First-principles data

formula; symmetry; case; method; remark; result; measured
NbMoRhCo; Pmmm; under 7.5 GPa; DFT (PBE); -; "density of states within about 0.2 eV of the Fermi level 0.859 states/eV per atom; mean Fermi velocity 4.975 10⁵ m/s"; -
Mg2SiO4; Fd-3m; +2% uniaxial strain along [001]; HSE06@PBE; -; calculated band gap 6.79 eV; unstrained Mg2SiO4 (forsterite, Pnma): band gap 8.4 eV (single crystal)
HfCl₄; P2/c; -; PET-OMAD-S+D3(BJ) (machine-learned potential); -; volume 25.4 Å³ per atom; volume 27.35 Å³/atom (diffraction)
Ta3VS10; Pm; -; LAK; -; calculated smallest direct gap 1.232 eV; -
TiNb; P3m1; -; DFT-LDA; doubtful: it includes the strain energy of another functional's geometry; energy of formation 0.17 eV per atom; -
InTe; R3m; -; PBE+D3(BJ); -; calculated smallest direct gap 0.205 eV; InTe (I4/mcm): band gap 0.22 eV (polycrystal, optical absorption)
Cu₃PTe₄; I4̄2m; -; DFT (PBEsol); -; volume 25.0 Å³ per atom; -
CdMn2ZnTe4; Pm; -; DFT (PBE); -; volume 32.4 Å³ per atom; -
In₅P₄As; I4̄m2; +1.5% biaxial strain parallel to (001), zero out-of-plane strain; PBE+D4; -; "energy relative to the unstrained cell 5.023 meV/atom; mean in-plane stress, positive in tension 1.938 GPa"; -
MgZn₂O₃; Imm2; uniaxial ε_[001] = +2.4%, ε⊥ = 0; HSE06@PBE; -; calculated band gap 3.16 eV; MgZn2O3 (alloy, P63mc): band gap 3.99 eV (film, optical transmission)
GeSi5N8; Pm; -0.8% biaxial strain in the (010) plane; DFT-LDA; -; calculated smallest direct gap 4.178 eV; -
ZrHfO₄; P2₁; -; TPSS; doubtful: it includes the strain energy of another functional's geometry; energy of formation -3.57 eV per atom; -
ReSeTe; -; sheet; DFT (PBE); -; density of states within about 0.2 eV of the Fermi level 0.824 states/eV per atom; -
SrCuP; P6₃/mmc; -; DFT (PBE); -; volume 21.1 Å³ per atom; -
Mn₂SeSO₈; Amm2; +2% biaxial strain parallel to (001), zero out-of-plane strain; r2SCAN meta-GGA; -; mean electron mass 0.54 electron masses; -
TiIrO₄; Cmmm; uniaxial strain ε = -2% along [001]; DFT (PBEsol); without LO-TO splitting; top optical phonon 775 cm⁻¹; -
WMoN2; P-3m1; -; AM05; -; "density of states within about 0.2 eV of the Fermi level 0.432 states/eV per atom; mean Fermi velocity 7.447 10⁵ m/s"; -
zincblende SnTe; -; -; AM05; doubtful: the gap is so narrow that the bands may be crossed or inverted; calculated smallest direct gap 0.790 eV; SnTe (NaCl type, Fm-3m): band gap 0.18 eV (at L)
AlBN₂; Pmm2; under 4 GPa; HSE06@PBE; -; calculated band gap 3.78 eV; -
Mg₃Co₁₁As₆P; Pm; -; DFT (PBE); -; volume 13.1 Å³ per atom; -
calcio-olivine (Ca₂SiO₄); -; -3% biaxial strain parallel to (001); rigid-ion Morse (force field); -; "energy relative to the unstrained cell 11.21 meV/atom; mean in-plane stress, positive in tension -4.499 GPa"; -
PbCaHf2O6; Pmm2; at 6 GPa; HSE06@PBE; -; calculated band gap 4.56 eV; -
Ru₂RhNiAl₄; R3̄m; uniaxial strain ε = -2% along [0001]; PW91; -; "density of states within about 0.2 eV of the Fermi level 0.192 states/eV per atom; energy relative to the unstrained cell 5.086 meV/atom; uniaxial stress, positive in tension -6.390 GPa"; -
Sn2CSiO8; C2; -; DFT (PBEsol); -; calculated band gap 2.38 eV; -